DFT results

Within hybrid DFT (HSE06), PbTiO3 [P21/m, #11] (+1.5% (100) biaxial strain) is found to have a volume per atom of 15.9 Å^3/atom. Experiment gives unstrained PbTiO3 (P4mm) a volume of 12.66 Å³/atom (90 K, diffraction). Within DFT (r2SCAN), Na2AcYTe4 [P2/m] is found to have a volume per atom of 34.5 Å^3/atom.